{"compound": "α-germanium monosulfide", "method": "DFT (r2SCAN)", "mean electron effective mass [electron masses]": 0.27}
{"compound": "CdSnS3", "space_group": "R-3", "system": "(11-20) surface, 9.9 Å film", "method": "DFT-PBE", "electron affinity [eV]": 5.18}
{"compound": "InGa2As3", "space_group": "P3m1", "system": "(11-20) surface, 8.3 Å film", "method": "vdW-DF-cx", "ionization potential [eV]": 4.96}
{"compound": "YAuPb", "system": "(110) film, about 10 Å thick, with Ir for the outermost Au", "method": "optB86b-vdW", "density of states within about 0.2 eV of the Fermi level [states/eV per atom]": 0.590}
{"compound": "ordered Hg0.5Cd0.5S0.5Te0.5", "space_group": "R3m, No. 160", "method": "Stillinger-Weber (force field)", "volume [Å³ per atom]": 29.0}
{"compound": "La2Sb", "space_group": "I4/mmm, No. 139", "method": "DFT-PBEsol", "formation energy [eV per atom]": -0.93, "expt.": "formation enthalpy = -293.8 kJ/mol (300 K, direct-reaction isoperibol calorimetry)"}
{"compound": "sinoite (disilicon dinitride oxide)", "system": "(110) surface plane, 9.4 Å film", "method": "DFT-PBEsol", "electron affinity [eV]": 3.09}
{"compound": "Zr3CN2", "space_group": "I4/mmm, No. 139", "method": "DFT-PBE", "density of states within about 0.2 eV of the Fermi level [states/eV per atom]": 0.260}
{"compound": "CuGaW2O8", "space_group": "P2", "system": "N substituting for O (site 3 of 4), 12.5% N", "method": "mBJ", "net spin moment of the cell [μB]": 1, "largest spin moment on one atom [μB]": 0.781}
{"compound": "ditantalum silicide (Ta2Si)", "space_group": "I4/mcm, No. 140", "system": "neutral Si monovacancy, 24-atom cell", "method": "DFT-PBE", "mean outward shift of the defect site's first shell of neighbours [Å]": -0.065, "largest shift of a host atom [Å]": 0.072}
{"compound": "Ga3PAsSb", "space_group": "Imm2, No. 44", "system": "(100) surface plane, 4.0 Å film", "method": "DFT-PBE", "electron affinity [eV]": 3.90}
{"compound": "Al2Cu", "space_group": "Immm, No. 71", "system": "(110) surface plane, 6.8 Å film", "method": "DFT (LDA)", "calculated band gap [eV]": 0.00, "expt.": "bulk Al2Cu (Al2Cu type, I4/mcm): band gap = 0 eV (a metal, no gap)"}